Simulation summary

Formula	Space group	System	Theory	Remark	Result	measured
NaSnNbBiO6	F-43m	-	r2SCAN	-	D(E) averaged from about 0.2 eV below to about 0.2 eV above E_F 0.168 states/eV per atom	-
ordered PbZr₀.₅Ti₀.₅O₃	No. 107	(001) plane strained biaxially by -2.4%	HSE06	-	theoretical minimum vertical band gap 3.897 eV	-
SrHfO₃	No. 127	-	PBE	-	theoretical energy band gap 3.69 eV	SrHfO3 (cubic perovskite, Pm-3m): band gap 6.1 eV
C54 TiSi₂	-	(001) in-plane biaxial strain of +2%, no out-of-plane cell relaxation	WC	-	D(E) averaged from about 0.2 eV below to about 0.2 eV above E_F 0.376 states/eV per atom	-
Au₂GeS₃	No. 43	-	LDA	doubtful: it includes the strain energy of another functional's geometry	ΔE (vs. Cc phase) -26.62 meV per atom	-
Na₆CdBr₈	No. 225	-	r2SCAN+D3(BJ)	-	heat of formation -1.82 eV/atom	-
BaSiN₂	No. 160	at the lattice parameters of PbSiN₂	HSE06@PBE	-	theoretical minimum vertical band gap 1.613 eV	unstrained BaSiN2 (Cmce): band gap 4.1 eV (powder, diffuse reflectance)
ZrMoN₂	No. 166	-	PBE	-	D(E) averaged from about 0.2 eV below to about 0.2 eV above E_F 0.560 states/eV per atom; mean Fermi speed 4.664 10⁵ m/s	-
Ba2TiRuO6	P4/mmm	-	PBEsol	doubtful: it includes the strain energy of another functional's geometry	heat of formation -2.55 eV/atom	-
Na₂SrGeS₄	No. 121	-	HSE06@PBE	-	theoretical minimum vertical band gap 3.637 eV	Na2SrGeS4 (R3c): optical gap 3.8 eV (at an unstated temperature, from the absorption edge)
Fe3Pt2Ni5	C2/m	+1.5% biaxial strain in the (001) plane	PET-OMat-S (machine-learned potential)	-	energy relative to the unstrained structure 4.310 meV per atom; avg. in-plane stress (+ = tension) 2.411 GPa	-
Sr₂MnBiO₆	No. 225	-	r2SCAN	-	magnetic moment per atom 0.00 Bohr magnetons per atom	-
MoSSe	-	free-standing 2D crystal	HSE06	doubtful	ionisation energy 5.69 eV	-
BaSrCoNiO₅	No. 47	(100) plane strained biaxially by -3%	PBE	-	theoretical energy band gap 0.00 eV	-
Ge₂ZrNbO₆	No. 25	-	PBE	doubtful: it includes the strain energy of another functional's geometry	heat of formation -2.05 eV/atom	-
ScInO₃	No. 155	-	PBE	-	theoretical energy band gap 2.96 eV	-
ordered Ga₀.₇₅Al₀.₂₅P₀.₇₅As₀.₂₅	No. 38	[100] axis strained uniaxially by -1.2%	PET-OMAD-S+D3(BJ) (machine-learned potential)	-	energy relative to the unstrained structure 1.084 meV per atom; longitudinal stress in uniaxial tension (+) or compression (−) -1.423 GPa	-
In2SeS	-	sheet, +1.2% biaxial strain in its plane	GLLB-SC	-	theoretical energy band gap 2.83 eV	-
TiNbC₂	No. 123	-	PBE	-	compression modulus 278 GPa	-
InAlO₃	No. 221	at p = 3 GPa	r2SCAN	-	theoretical energy band gap 0.00 eV	-
NiAl₂	No. 164	-	EAM (force field)	doubtful: it relaxed to a cell whose proportions differ from the given one's by over 8%	atomic volume 14.8 Å³/atom	-
ordered Ba₀.₅Sr₀.₅SnS₃	No. 187	-	PBE	-	heat of formation -0.93 eV/atom	-
InGaAlAs₃	No. 8	[001] axis strained uniaxially by +0.5%	LDA	-	theoretical minimum vertical band gap 0.380 eV	-
MgCu₂	No. 139	[100] axis strained uniaxially by -3%	WC	-	atomic volume 13.6 Å³/atom	unstrained MgCu2 (Fd-3m): volume 14.42 Å³/atom (diffraction)